cubic Au<sub>3</sub>Cd (Pm-3m) | DFT-PBE (remark: doubtful) | calculated density: 15.65 g/cc
geikielite (MgTiO3) (R-3) | PET-OMat-S (machine-learned potential) | atomic volume: 10.5 Å³/atom; vs experiment: volume = 10.26 Å³/atom (diffraction)
Li5PS4Cl2 (Amm2), -1% biaxial strain in the (001) plane | GLLB-SC | electron band mass: 1.19 mₑ
SnGe5N8 (F-43m), +1.6% uniaxial strain along [001] | DFT-PBE | atomic volume: 10.9 Å³/atom
orthorhombic HfO<sub>3</sub>Sr (Imma) | DFT-PBEsol | calculated density: 7.758 g/cc | mean nearest-neighbour distance: 2.153 angstrom | cell parameter a: 5.756 angstrom | unit cell dimension b: 8.087 angstrom | c-axis length: 5.777 angstrom | Hf-site bond length averaged over the 6 nearest neighbours: 2.068 angstrom; vs experiment: HfO3Sr (orthorhombic perovskite, Pnma): density = 7.6 g/cm³
HfNF (F-43m) | DFT-PBEsol | computed band-gap energy: 3.99 eV
cubic Br<sub>3</sub>CsTl (Fm-3m) | DFT-r2SCAN | atomic volume: 40.0 Å³/atom
romarchite (OSn), -1.2% biaxial strain in the (001) plane | r²SCAN+D3(BJ) | minimum optical phonon frequency ω<sub>min</sub> at the Γ point (imaginary modes negative): 119.7 cm-1
orthorhombic AgW (Cmmm) | DFT-PBE | minimum optical phonon frequency ω<sub>min</sub> at the Γ point (imaginary modes negative): -55.70 cm-1
rock salt AgCl (Fm-3m) | PBE+SOC | atomic volume: 22.4 Å³/atom; vs experiment: volume = 21.33 Å³/atom (diffraction)
tetragonal Ba<sub>2</sub>F<sub>3</sub>N<sub>3</sub>Zr<sub>2</sub> (P4mm) | PET-MAD-S 1.6 (machine-learned potential) | ΔH<sub>f</sub>: -2.48 eV atom⁻¹
cubic As<sub>3</sub>La<sub>4</sub> (I-43d) | DFT-PBEsol | ΔH<sub>f</sub>: -1.35 eV atom⁻¹
ScNbPSe2 (R3m), on the lattice of ScNbPTe2 | PBE+D3(BJ) | density of states N(E) averaged over approximately E<sub>F</sub> ± 0.2 eV: 0.450 states/eV per atom
tetragonal HfMoO<sub>4</sub> (P4/mmm) | DFT-PBEsol (remark: not the ground state) | calculated density: 9.184 g/cc | mean nearest-neighbour distance: 2.142 angstrom | cell parameter a: 3.514 angstrom | c-axis length: 4.955 angstrom | Mo-site bond length averaged over the 4 nearest neighbours: 2.139 angstrom
rhombohedral NZr<sub>3</sub> (R-3c) | DFT-r2SCAN | ΔH<sub>f</sub>: -1.03 eV atom⁻¹
orthorhombic MoSSe (Imm2) | PBE+D3(BJ) | atomic volume: 18.5 Å³/atom